{"compound": "In1 O4 Sc1 Zn1", "space_group": "R3m", "system": "O_i^0 center, 28-atom host supercell, chemical potentials taken from the elemental phases", "method": "PBE", "formation energy E_f [eV]": 1.14}
{"compound": "aluminum tantalate", "space_group": "C2/m", "system": "(100) surface, slab thickness = 11.6 Å", "method": "LDA", "remark": "doubtful: it includes the strain energy of another functional's geometry", "surface energy per unit area [J m⁻²]": 1.77}
{"compound": "HfZr2TiO8", "space_group": "P2", "system": "F substituting for O (site 2 of 4), 1 in 32", "method": "r²SCAN+D3(BJ)-ATM", "calculated widest band gap in the vicinity of the Fermi level [eV]": 3.342, "calculated occupied-unoccupied gap [eV]": 0.000}
{"compound": "Mo1 Nb1 S1 Se3", "space_group": "P3m1", "system": "V_S^0 center, supercell of 24 atoms", "method": "rev-vdW-DF2", "mean outward relaxation of the nearest neighbours around the defect [angstrom]": 0.173, "largest host-atom relaxation distance [angstrom]": 0.310}
{"compound": "HfWCN", "space_group": "P3m1", "system": "Zr substituting for Hf, 1 in 9", "method": "r²SCAN", "energy of substitution [eV]": 0.13}
{"compound": "AlB5N6", "space_group": "Cm", "system": "neutral N vacancy (site 6 of 6), 36-atom cell", "method": "LDA", "calculated widest band gap in the vicinity of the Fermi level [eV]": 2.095, "calculated occupied-unoccupied gap [eV]": 0.000}
{"compound": "Ge2BiSbTe5", "space_group": "R3m", "method": "rev-vdW-DF2", "calculated occupied-unoccupied gap [eV]": 0.188, "calculated widest band gap in the vicinity of the Fermi level [eV]": 0.208}
{"compound": "L10 NiCu", "system": "(110) surface, slab thickness = 13.8 Å", "method": "PBEsol", "WF [eV]": 5.01}
{"compound": "M'-yttrium tantalate", "space_group": "P2/c", "system": "H_i^0 center, supercell of 24 atoms", "method": "RPBE", "largest local spin magnetic moment μ_spin [μ_B]": 0.442}
{"compound": "silicon diselenide", "space_group": "I-42d", "system": "(110) surface, slab thickness = 6.3 Å", "method": "LDA", "ionization potential (IP) [eV]": 6.30}
{"compound": "magnesium oxide", "system": "(001) surface, slab thickness = 10.5 Å", "method": "r²SCAN", "surface energy per unit area [J m⁻²]": 1.10, "experimental value": "surface energy = 1.2 J/m² ((001) face, extrapolated to 0 K, cleavage or contact angle)"}
{"compound": "ordered Si0.5Ge0.5S2O6", "space_group": "P-1", "method": "SevenNet-l3i5 (machine-learned potential)", "ΔH_f [eV atom⁻¹]": -1.34}
{"compound": "monoclinic GeP", "space_group": "C2/m", "system": "sheet, 2 layers", "method": "r²SCAN+D3(BJ)", "E_vac − E_CBM [eV]": 4.05}
{"compound": "ordered Ga0.5Al0.5P0.5As0.5", "space_group": "P3m1", "system": "(11-20) surface, slab thickness = 5.9 Å", "method": "r²SCAN", "E_vac − E_CBM [eV]": 4.42}
{"compound": "kieserite-type MgH2SeO5", "space_group": "C2/c", "system": "neutral Mg-on-Se antisite, 36-atom cell", "method": "HSE06@PBE", "remark": "doubtful", "calculated widest band gap in the vicinity of the Fermi level [eV]": 2.976}
{"compound": "HfZrC2", "space_group": "R-3m", "system": "(10-10) surface, 4.8 Å film", "method": "PBE", "surface energy per unit area [J m⁻²]": 3.87}
{"compound": "Na2SeO4", "space_group": "Fddd", "system": "neutral Na-on-Se antisite, 28-atom cell, from the pure elements", "method": "PBEsol", "remark": "doubtful", "formation energy E_f [eV]": 10.32}
{"compound": "orthorhombic GeS", "space_group": "Pnma", "system": "sheet, 1 layer", "method": "rev-vdW-DF2", "remark": "doubtful", "energy of cleavage [J m⁻²]": 0.52}
{"compound": "Al6 As2 P3 Sb1", "space_group": "C2", "method": "PET-MAD-S 1.6 (machine-learned potential)", "VRH shear modulus G [GPa]": 40.80, "modulus of elasticity (Hill average) [GPa]": 102.1, "highest Gamma-point phonon wavenumber of the calculated cell [cm⁻¹]": 399.0, "mixing enthalpy with respect to P-4m2 Al2PSb and P-4m2 Al2PAs [meV per atom]": 8.854}
{"compound": "C16 Zr2Ni", "space_group": "I4/mcm", "system": "(101) surface, 4.1 Å film", "method": "MACE-MPA-0 (machine-learned potential)", "surface energy per unit area [J m⁻²]": 1.72}
{"compound": "TiO2", "space_group": "Pnma", "method": "PBEsol", "average volume per atom [Å^3/atom]": 16.5, "experimental value": "TiO2 (P42/mnm): volume = 10.41 Å³/atom (diffraction)"}
{"compound": "hcp aluminum", "space_group": "P63/mmc", "system": "(10-10) surface, slab thickness = 12.4 Å", "method": "PBEsol", "remark": "doubtful: it includes the strain energy of another functional's geometry", "surface energy per unit area [J m⁻²]": 1.00, "experimental value": "Al (phase not stated): mean surface energy = 1.08 J/m² (at melting point)"}
{"compound": "ordered Sn0.25Si0.25Ge0.5", "space_group": "P3m1", "system": "Sb_Ge center (site 1 of 6), 1 out of 18", "method": "PBE", "remark": "doubtful", "energy of substitution [eV]": 0.48}
{"compound": "D019 Mg0.25Cd0.75", "space_group": "P63/mmc", "system": "(0001) surface, slab thickness = 10.0 Å", "method": "PBEsol", "calculated energy gap [eV]": 0.00, "experimental value": "bulk MgCd3 (DO_19, P63/mmc): band gap = 0 eV (a metal, no gap)"}
{"compound": "Cd1 S3 Zn2", "space_group": "P3m1", "system": "Sb_Cd center, 1 out of 4", "method": "WC", "net magnetic moment of the simulation cell (spin only) [μ_B]": 0.998, "largest local spin magnetic moment μ_spin [μ_B]": 0.499}
{"compound": "In3 S1 Se2", "space_group": "Cm", "system": "2D sheet, 2 monolayers", "method": "PBEsol+D3", "ionization potential (IP) [eV]": 5.67}
{"compound": "zinc-blende titanium carbide", "system": "(110) surface, slab thickness = 8.3 Å", "method": "HSE06", "remark": "doubtful: the step to a band edge, which was taken from another method's bands, may not hold here", "E_vac − E_CBM [eV]": 3.07}
{"compound": "Ru2 Si3 W1 Zr3", "space_group": "Amm2", "method": "PBE", "ΔH_f [eV atom⁻¹]": -0.83}
{"compound": "Al1 C2 Ti1", "space_group": "R-3m", "system": "(10-10) surface, slab thickness = 4.4 Å", "method": "PET-OMAD-S (machine-learned potential)", "surface energy per unit area [J m⁻²]": 2.51}
{"compound": "Fe1 Ni1", "space_group": "P4/mmm", "method": "PBE", "electronic DOS in a window of about ±0.2 eV centered on the Fermi energy [states/eV per atom]": 1.071, "spin polarization near the Fermi level [%]": -55.42, "largest local spin magnetic moment μ_spin [μ_B]": 2.426, "experimental value": "Fe0.5Ni0.5 (alloy, Fm-3m): ordered moment = 2.6 μB (for Fe, neutron diffraction and magnetometry)"}
{"compound": "HfSiC2", "space_group": "R3m", "system": "(11-20) surface, 6.6 Å film", "method": "PBE", "calculated energy gap [eV]": 0.80}
{"compound": "S1 Se5 Sn2 Ti1", "space_group": "P3m1", "system": "Sb_Se center (site 5 of 5), 1 out of 20", "method": "LDA", "energy of substitution [eV]": 1.40}